First-principles data

At the HSE03 level, the In5P2AsSb2(010) surface (space group No. 8) (slab thickness = 8.7 Å) shows a calculated electronic band gap of 1.43 eV.

According to MACE-MPA-0+D3(BJ) (machine-learned potential), In2GaAl2As5 (space group No. 8) has a Hill shear modulus of 27.30 GPa and an E_VRH of 72.44 GPa.

According to HSE06+D3(BJ)-ATM, LaAgOS (space group No. 129) has a calculated electronic band gap of 2.36 eV.

According to DFT-PBEsol, La3In4Cl (space group No. 140) has a mean atomic volume of 27.1 Å³ per atom.

According to DFT-PBE, In3Al2As2P3 (space group No. 8) has a D_calc of 4.233 g/cm³, an average distance from each atom to its closest neighbor of 2.482 Å, a unit-cell parameter a of 21.55 Å, a b-axis length of 4.141 Å, a c lattice constant of 5.856 Å and a cell angle beta (conventional cell) of 105.7 °.

At the DFT-PBE level, InBAsBi (space group No. 160) shows an electronic density of states near the Fermi level (within about 0.4 eV) of 0.101 states/eV per atom.

According to DFT-PBEsol, the (001) surface of IrCo (space group C2/m) (17.3 Å film) has an average distance from each atom to its closest neighbor of 2.503 Å, an extent of the slab's atomic coordinates along the surface normal of 15.90 Å and a shortest nearest-neighbor distance of 2.444 Å.

At the DFT (r2SCAN) level, a neutral Li vacancy (next to 4 Ag and 4 Li) in Li2AgAl (space group No. 216) (calculated in a cell of 32 atoms) shows an avg. 1NN radial relaxation around the defect (+ outward, − inward) of -0.123 Å and a maximum host-atom displacement Δr_max of 0.228 Å.

According to PET-MAD-S 1.6 (machine-learned potential), HfTiV2Zn12 (space group No. 139) has a formation energy of -0.17 eV per atom.

At the DFT-PBEsol level, the (10-10) surface of MgAl (space group R-3m) (4.4 Å film) shows a vacuum work function of 3.92 eV.

At the DFT (r2SCAN) level, the SrMgSe2(110) surface (space group No. 123) (slab thickness = 14.8 Å) shows a calculated smallest direct gap of 1.575 eV.

At the DFT-PBE level, a neutral Sb vacancy (next to 4 Ga) in Ga3AlAs2Sb2 (space group No. 160) (32-atom simulation cell, with respect to the elemental phases) shows a defect formation enthalpy ΔH_f of 2.31 eV.

At the PBE+D3(BJ) level, As (space group No. 64) shows an electronic density of states near the Fermi level (within about 0.4 eV) of 0.121 states/eV per atom.

According to PET-OMat-S+D3(BJ) (machine-learned potential), GaCl3 (space group C2/m) has a mean atomic volume of 23.3 Å³ per atom.

According to DFT-PBEsol, the In(001) surface (space group No. 220) (slab thickness = 3.9 Å) has a vacuum work function of 4.35 eV. As measured, In (I4/mmm) has a work function of 4.15 eV (polycrystal).

At the DFT (r2SCAN) level, a neutral Nb-on-S antisite in a sheet of NbS2 (36-atom cell) shows a distance between the outermost atomic planes of 3.682 Å, an avg. 1NN radial relaxation around the defect (+ outward, − inward) of 0.066 Å and a maximum host-atom displacement Δr_max of 0.180 Å.

According to PBE+D3(BJ), S-site Sb in HfTaSSe3 (space group No. 8) (16.7% Sb-doped) has an electronic density of states near the Fermi level (within about 0.4 eV) of 0.360 states/eV per atom.

According to DFT (LDA), O-site P (site 3 of 3) in α-CdSO4 (on 1 of 16 sublattice sites) has a total spin moment per cell of 1 μ_B and a highest spin moment of any atom of 0.897 μ_B.

At the hybrid DFT (HSE06) level, the (100) surface of Pb2SnSe3 (space group I4/mmm) (8.6 Å film) shows a calculated electronic band gap of 1.36 eV. In experiments on Pb2SnSe3 (alloy, Fm-3m), the band gap is 0.1 eV (film, doped, 2 K, infrared Landau-level magneto-spectroscopy).

According to PBE+D3, Se-site P (next to 1 Bi and 2 Sb) in BiSbSe2I2 (space group No. 31) (on 1 of 8 sublattice sites) (remark: doubtful: the moment doesn't fit the electron count, so bands are partly filled on this k-mesh) has a total spin moment per cell of 0.733 μ_B and a highest spin moment of any atom of 0.167 μ_B.

At the r²SCAN+D3(BJ) level, a freestanding sheet of Sn3SSe5 (space group No. 8) (1-layer) (remark: doubtful) shows an average electron effective mass of 0.33 mₑ.

According to revPBE, the Na2MnCl4(010) surface (space group No. 55) (slab thickness = 11.7 Å) has an ionization potential (IP) of 5.26 eV.

According to vdW-DF-cx, neutral Si on the Ge site in ordered Sn0.125Ge0.125Si0.75 (space group No. 111) (32-atom simulation cell, with respect to the elemental phases) (remark: doubtful: it includes the strain energy of another functional's geometry) has a defect formation enthalpy ΔH_f of -0.07 eV.

At the DFT (r2SCAN) level, the (100) surface of TaWN2 (space group Imm2) (5.8 Å film) shows a vacuum work function of 4.62 eV.